{"formula": "Mg2HgZn2Te5", "sg": "#160", "case": "P = 0.5 GPa", "xc": "MN12-SX", "theoretical electronic band gap [eV]": 1.4}
{"formula": "FeAsS4", "sg": "#12", "xc": "r²SCAN", "remark": "not the ground state", "largest on-site spin moment [μ_B]": 1.167}
{"formula": "NbPdGe", "sg": "#187", "xc": "LDA", "density of states N(E) averaged over approximately E_F ± 0.2 eV [states/eV per atom]": 0.737}
{"formula": "In2AlNAs2", "sg": "#119", "case": "biaxially strained by +1% in the (001) plane", "xc": "r²SCAN", "lowest zone-center optical phonon frequency (negative if imaginary) [cm-1]": 73.57}
{"formula": "Na3LiTe2", "sg": "P-4m2", "xc": "LDA (VWN)", "theoretical electronic band gap [eV]": 2.0}
{"formula": "scheelite-type calcium molybdate", "sg": "#88", "case": "+1% equibiaxial strain in (110), other strain components zero", "expt.": "unstrained CaMoO4 (tetragonal scheelite, I41/a): band gap 4.5 eV (single crystal, optical absorption)", "xc": "r2SCANh", "theoretical electronic band gap [eV]": 4.8}
{"formula": "PdGa2F6", "sg": "Fm-3m", "xc": "PBEsol", "bulk modulus B_0 [GPa]": 25}
{"formula": "Ni2Cu2InSn", "sg": "I4mm", "xc": "HSE06", "theoretical electronic band gap [eV]": 0.0}
{"formula": "Mg2GeZnO4", "sg": "#25", "xc": "SG4", "conduction-band effective mass [mₑ]": 0.38}
{"formula": "fergusonite YNbO4", "sg": "C2/c", "xc": "PBEsol", "shear modulus (VRH average) [GPa]": 68.47, "E_Hill [GPa]": 179.0, "maximum phonon frequency at Γ (simulation cell) [cm-1]": 800.6, "Poisson's ratio from the Hill-averaged bulk and shear moduli": 0.307, "longitudinal sound speed in the polycrystalline material [km/s]": 6.607, "aggregate shear-wave velocity V_S [km/s]": 3.485}
{"formula": "SrZn3In", "sg": "#107", "xc": "PBEsol", "calculated density [g cm⁻³]": 6.172, "average nearest-neighbor distance [angstrom]": 2.733, "cell parameter a [angstrom]": 4.423, "length of lattice vector c [angstrom]": 10.96, "⟨d⟩ from the Sr site to its 18 NNs [angstrom]": 3.539}
{"formula": "AgGeSb", "sg": "#216", "case": "in the unit cell of AgSnSb", "xc": "r²SCAN", "theoretical electronic band gap [eV]": 0.0}
{"formula": "ZrTiZn4", "sg": "#216", "case": "biaxially strained by +2.25% in the (001) plane", "xc": "PBEsol", "total magnetic moment per atom [μB per atom]": 0.3}
{"formula": "Mg2Sn2Se3Te", "sg": "#8", "xc": "PBEsol", "cell parameter a [angstrom]": 13.64, "unit-cell parameter b [angstrom]": 4.119, "length of lattice vector c [angstrom]": 7.174, "calculated density [g cm⁻³]": 5.442, "average nearest-neighbor distance [angstrom]": 2.829, "angle β between the conventional lattice vectors a and c [°]": 100.1}
{"formula": "ScRuPtSn", "sg": "I-4m2", "xc": "HSE06", "atomic volume [A^3/atom]": 17}
{"formula": "ErHBr2", "sg": "#194", "xc": "rVV10", "total magnetic moment per atom [μB per atom]": 0.7}